Computed values

Within DFT (PBEsol), trigonal Y₂InN₃ [P3̄m1, No. 164] is found to have an electron effective mass of 0.42 m_e.
Within DFT (r2SCAN), tetragonal ScPb₂SbO₆ [P4/mmm, No. 123] (biaxially strained by +3.6% in the (100) plane, cell otherwise fixed) is found to have an electron effective mass of 0.33 m_e.
Within DFT (PBEsol), trigonal AuCu₂I₃ [P3m1, No. 156] (+2.4% uniaxial deformation along [112̄0], cell otherwise fixed) is found to have a mean distance to the nearest neighbour of 2.626 Å, a shortest distance from I to its first shell of neighbours of 2.594 Å and a longest distance from I to its first shell of neighbours of 2.804 Å.
rhombohedral ordered HgSe₀.₅Te₀.₅ [R3̄m, No. 166] was studied in optB86b-vdW, where its calculated band gap equals 0.0 eV.
trigonal InAl₅N₆ [P3m1, No. 156] ((0001) in-plane biaxial strain of -2.4%) was studied in DFT (LDA), where its strain normal to the (0001) plane equals 1.399 %.
tetragonal CuSn₅O₆ [P4mm, No. 99] ((001) in-plane biaxial strain of -1.2%) was studied in rev-vdW-DF2, where its lattice constant a equals 3.795 Å, its lattice constant c equals 14.08 Å, its density equals 6.164 g/cm³, its mean distance to the nearest neighbour equals 2.158 Å, its shortest distance from O to its first shell of neighbours equals 1.937 Å and its longest distance from O to its first shell of neighbours equals 2.249 Å.
A sheet of CrS2 was studied in DFT (PBE), where its electron affinity equals 4.9 eV.
rhombohedral C (carbon) [R3̄m, No. 166] was studied in DFT (LDA) (remark: without LO-TO splitting), where its highest zone-center phonon equals 1640 cm-1. Experimentally, C (diamond, Fd-3m) has a highest zone-centre phonon of 1332 cm⁻¹ (single crystal, T2g, Raman).
hexagonal FeCo₇ [P6̄m2, No. 187] (biaxially strained by +1.6% in the (0001) plane, cell otherwise fixed) was studied in DFT (PBEsol) (remark: doubtful), where its energy relative to the unstrained cell equals 9.421 meV/atom.
cubic TlF (thallium monofluoride) [Fm3̄m, No. 225] was studied in DFT (PBE), where its volume equals 23 Å³/atom. Measurements on TlF (Pma2) find a volume of 20.52 Å³/atom (diffraction).
Within hybrid DFT (HSE06), orthorhombic ordered Ge₀.₅Si₀.₅O₂ [Cmmm, No. 65] (lattice parameters set to SnSiO₄ values) is found to have a calculated smallest direct gap of 2.554 eV.
Within DFT (r2SCAN), a sheet of CdSn2O3 (on the lattice of MgSn2O3) is found to have an electron affinity of 3.5 eV.
Within DFT (r2SCAN), orthorhombic HfWO₅ [Pmn2₁, No. 31] is found to have an electron effective mass of 0.77 m_e.
Bi4PO4I [C2/m] was studied in MACE-MPA-0 (machine-learned potential), where its volume equals 21 Å³/atom.
Within DFT (r2SCAN), orthorhombic Li₂NiO₂ (remark: without LO-TO splitting) is found to have a highest zone-center phonon of 635 cm-1.
orthorhombic ordered In₀.₆Al₀.₄As₀.₄Sb₀.₆ [Imm2, No. 44] ((001) in-plane biaxial strain of -1.5%) was studied in DFT (PBE), where its lattice constant a equals 4.376 Å, its lattice constant b equals 4.379 Å, its lattice constant c equals 31.79 Å, its density equals 4.980 g/cm³, its mean distance to the nearest neighbour equals 2.667 Å and its shortest distance from As to its first shell of neighbours equals 2.543 Å.
trigonal SrCd₂Sb₂ [P3̄m1, No. 164] was studied in DFT (LDA), where its density of states within about 0.2 eV of the Fermi level equals 0.035 states/eV per atom.
Within DFT (PBEsol), tetragonal ordered InP₀.₅As₀.₅ [P4̄m2, No. 115] ((110) in-plane biaxial strain of +1.6%) (remark: without LO-TO splitting) is found to have a highest zone-center phonon of 291 cm-1.
high-pressure hexagonal dilithium carbonate was studied in DFT (PBE), where its formation energy equals -1.9 eV/atom. In experiments on Li2CO3 (C2/c), the formation enthalpy is -1200 kJ/mol, or -2.1 eV/atom (thermochemical compilation).
InScO3 [C2/m] (on the lattice of InGaO3) was studied in DFT (PBEsol), where its hole mass (harmonic mean over directions) equals 2.132 m_e.
Within DFT (PBE), Pb2SnSeTe2 [P-3m1] is found to have a shear modulus (Hill average) of 25.98 GPa, a Young's modulus (Hill average) of 64.53 GPa, an elastic constant C11 of 74.68 GPa, an elastic constant C12 of 19.57 GPa and an elastic constant C13 of 31.06 GPa.
Within DFT (PBEsol), cubic Li₃SrGaTe₄ [P4̄3m, No. 215] is found to have a bulk modulus of 32 GPa.
trigonal ordered GaSe₀.₂₅S₀.₇₅ [P3m1, No. 156] ((0001) in-plane biaxial strain of -1.6%) was studied in PBE+D3(BJ), where its volume equals 22 Å³/atom.
Within PET-OMat-S (machine-learned potential), cubic Si₄Ge₃C [P4̄3m, No. 215] ((111) in-plane biaxial strain of +3%) is found to have a volume of 19 Å³/atom.